Calculated properties

| formula | space group | case | theory | remark | result | experimental value |
|---|---|---|---|---|---|---|
| MgNbCo2 | - | (110)-oriented film, about 9 Å thick, with Rh for the outermost Co | r2SCAN | - | calculated band gap 0.0 eV | - |
| GeS | P63mc | sheet, 3 layers | HISS | - | calculated band gap 0.7 eV | GeS (Pnma): band gap = 1.6 eV (nanostructure, 60 layers, absorption edge) |
| NbMoN (101) | P4/nmm | 11.4 Å film | HSE06 | doubtful: it includes the strain energy of another functional's geometry | surface energy 3.5 J/m² | - |
| Ti2WC2 | R3m | substitutional Mo impurity at the W site (Mo_W), 25% Mo | PBEsol | - | density of states within about 0.4 eV of the Fermi level 0.408 states/eV per atom | - |
| 2H-TaSe2 | - | substitutional La impurity at the Ta site (La_Ta), 1 in 8 | vdW-DF-C09 | - | substitution energy 0.2 eV | - |
| Pt2S3Se | P3m1 | neutral Pt vacancy (site 2 of 4), 36-atom cell, from the pure elements | r²SCAN+SOC | doubtful: it includes the strain energy of another functional's geometry | formation energy 3.9 eV | - |
| CaOBr | - | free-standing 2D crystal | HSE06 | - | calculated widest gap near the Fermi level 4.912 eV; calculated gap between filled and empty levels 4.912 eV | - |
| CuTi4InSe8 | I-4m2 | neutral Cu-on-Se antisite defect (Cu_Se) (next to 1 Cu and 3 Ti), 28-atom cell | r2SCAN | - | density of states within about 0.4 eV of the Fermi level 0.350 states/eV per atom; spin polarisation near the Fermi level 55.40 %; net spin moment of the cell 7.287 μB; largest spin moment on one atom 0.924 μB | - |